First-principles data

| crystal | symmetry | functional | result | measured |
|---|---|---|---|---|
| bcc Na | - | SCAN | average volume per atom 37.0 A^3/atom | volume 39.49 Å³/atom (293 K, diffraction) |
| anosovite-type N5Ta3 | - | DFT-HSE06 | enthalpy of formation -1.15 eV per atom | formation enthalpy -849.8 kJ/mol (powder, high-temperature oxide melt drop solution calorimetry) |
| B2CeCo3 | P6/mmm | HSE06+D3 | magnetic moment 0.04 μB per atom | - |
| monoclinic GeP | C2/m | MACE-MPA-0 (a learned potential that was trained on PBE), at its own relaxed structure and not DFT's | enthalpy of formation -0.01 eV per atom | formation enthalpy -21 kJ/mol (298.15 K) |
| ferruccite (BF4Na) | Cmcm | LAK | average volume per atom 11.1 A^3/atom | volume 12.11 Å³/atom (diffraction) |
| monoclinic Al2O4Sr | - | r2SCAN+D4 | average volume per atom 13.6 A^3/atom | volume 13.71 Å³/atom (diffraction) |
| C15 LuRh2 | Fd-3m | OFR2 | a 7.382 angstrom | a = 7.404 Å (C15) |
| C15 LaRu2 | Fd-3m | PBE+D3 | magnetic moment 0.00 μB per atom | - |